BiMgScSe₄ in P2/m
functional: r²SCAN+rVV10
volume: 24.4 A^3/atom

Y₅Ir₂O₁₂ in C2/m
functional: r²SCAN+rVV10
volume: 13.1 A^3/atom

Sr2La2MgTi3O12 in P1
functional: HSE06
volume: 12.0 A^3/atom

ordered ZnSiAs₁.₅P₀.₅ in C2
functional: HSE06
volume: 21.0 A^3/atom

ordered AgGaTe₀.₅S₁.₅ in C2
functional: r²SCANh
volume: 23.5 A^3/atom

Sc₃TiN₄ in R-3m
functional: r2SCAN
volume: 10.8 A^3/atom

LiNb2CS2 in P3m1, no spin
functional: r2SCAN
volume: 15.2 A^3/atom

scandium oxysulfide (Sc₂O₂S) in P6₃/mmc
functional: r2SCAN
volume: 13.5 A^3/atom
lab value: volume = 13.43 Å³/atom (diffraction)

SrHgSiSe₄ in Ama2
functional: r2SCAN
volume: 27.9 A^3/atom

Ca₄V₂O₉ in P-3c1
functional: r2SCAN
volume: 12.4 A^3/atom

LiGe3SbTe5 in R3m
functional: r2SCAN
volume: 28.2 A^3/atom

ordered ZrSn₀.₁₂₅Ge₀.₈₇₅O₄ in I-4
functional: HSE06
volume: 10.5 A^3/atom